Calculated properties

compound & symmetry & system & method & volume per atom [A^3/atom] & experiment \\
\hline
hexagonal LiO & P63/mmc & +0.5% uniaxial strain along [11-20] & PET-MAD-S 1.6 (machine-learned potential) & 7.9 & unstrained LiO (P63/mmc): volume 8.37 Å³/atom (diffraction) \\
tetragonal BaTiO3 & P4mm & +1.2% biaxial strain in the (110) plane & DFT (PBE) & 13.6 & unstrained BaTiO3 (P4mm): volume 12.85 Å³/atom (diffraction) \\